First-principles data

RbAlAsH [P6<sub>3</sub>mc, #186], at the lattice parameters of RbAlPH by HSEsol -> calculated band gap E<sub>g</sub> 2.44 eV
Ti3Pt3Ge2Si [Imm2], +1.6% biaxial strain in the (001) plane by DFT-PBEsol -> average volume per atom 17.3 Å³/atom
NbGeC<sub>2</sub> [P3m1, #156], (0001) in-plane biaxial strain of -1% by DFT-PBEsol -> calculated band gap E<sub>g</sub> 0.00 eV
Sr<sub>3</sub>MoO<sub>6</sub> [C2/m, #12], pressurized to 5 GPa by GW (G0W0 from r2SCAN) -> strong optical absorption onset E<sub>onset</sub> at 10 μm⁻¹ 4.520 eV, 589 nm reflectivity 12.83 %, index of refraction n for 589 nm light 2.116, absorption index k at 589 nm 0.000, index of refraction n for 193 nm light 1.457, absorption index k at 193 nm 0.841
Al<sub>2</sub>SnS [I-42d, #122] by DD-r2SCANH -> calculated band gap E<sub>g</sub> 1.49 eV
Pd2AlSi [P21/c] by DFT-r2SCAN -> avg. NN distance at the Si site (8 neighbors) 2.546 angstrom
tetragonal SiS<sub>2</sub>, pressurized to 6 GPa by HSE06+BSE -> BSE refractive index at 589 nm 2.596
CoIn<sub>2</sub> [Cmc2<sub>1</sub>, #36], pressurized to 7.5 GPa by DFT-r2SCAN -> average volume per atom 18.6 Å³/atom; vs experiment: CoIn2 (Fddd) at ambient pressure: volume 18.46 Å³/atom (diffraction)
Ga2TeSe [Ima2], +3% biaxial strain in the (001) plane, other dimensions held by MACE-MPA-0 (machine-learned potential) -> energy relative to the unstrained structure 10.44 meV per atom, average of the two in-plane principal stresses (tension taken as positive) 1.895 GPa
TiTaO4 [P21/c] by DFT-PBEsol -> ΔH<sub>f</sub> -2.95 eV/atom
ZnIn<sub>2</sub>GeAs<sub>4</sub> [I-42m, #121], at the lattice parameters of ZnIn<sub>2</sub>SnAs<sub>4</sub> by PBEsol0 -> calculated smallest direct gap 0.971 eV
OsBi6O12 [R-3] by DFT-r2SCAN -> average volume per atom 15.1 Å³/atom